Calculated properties

- CsCuC2 [P42/mmc], +0.75% uniaxial strain along [110]: r²SCAN static dielectric constant κ 6.7
- orthorhombic KNbO3, -1.2% biaxial strain in the (001) plane: GGA-PBEsol static dielectric constant κ 55.7 [experiment: unstrained KNbO3 (perovskite, Amm2): static permittivity = 700 (298 K)]
- CaAsPN4 [Cc]: GGA-PBEsol static dielectric constant κ 12.7
- Rb6H4IBr [C2/m]: GGA-PBEsol static dielectric constant κ 7.9
- BaO [F-43m]: GGA-PBEsol static dielectric constant κ 9.5 [experiment: BaO (Fm-3m): static permittivity = 34 (dielectric measurement up to radio frequencies)]
- GeSi4C5 [I-4]: GGA-PBEsol static dielectric constant κ 10.6
- NaZnSeH [R-3m], +1.5% biaxial strain in the (11-20) plane: r²SCAN static dielectric constant κ 10.1
- LaSc3O6 [R3]: GGA-PBEsol static dielectric constant κ 23.7
- rhombohedral LaAlO3 [R-3c]: SG4 static dielectric constant κ 27.1 [experiment: static permittivity = 23 (rhombohedral perovskite, 298 K)]
- ordered Ga0.5Al0.5N [R3m], +2% biaxial strain in the (10-10) plane, other dimensions held: GGA-PBEsol static dielectric constant κ 10.0
- MgS [F-43m]: GGA-PBEsol static dielectric constant κ 6.7 [experiment: MgS (rock salt, Fm-3m): static permittivity = 11]
- CsTlO2 [R-3m], -2.25% biaxial strain in the (0001) plane: r2SCAN+D3(BJ)-ATM static dielectric constant κ 14.8